DFT results

formula  symmetry  method  result  experiment
TiWAlC  P63mc  PET-OMat-S (machine-learned potential)  lowest zone-center optical phonon frequency (negative if imaginary) 65.25 cm-1  -
rock salt HfN  -  DFT-PBEsol  N(E) within ~0.4 eV of E<sub>F</sub> 0.301 states/eV per atom; Voigt–Reuss–Hill shear modulus 169.9 GPa; VRH Young's modulus 427.4 GPa; elastic stiffness coefficient c<sub>11</sub> 648.1 GPa; elastic stiffness coefficient c<sub>12</sub> 116.4 GPa; elastic stiffness coefficient c<sub>44</sub> 125.0 GPa  shear modulus = 202 GPa (cubic), Young's modulus = 530 GPa (fcc), C11 = 679 GPa (rock salt), C12 = 119 GPa (rock salt), C44 = 150 GPa (295 K, neutron scattering)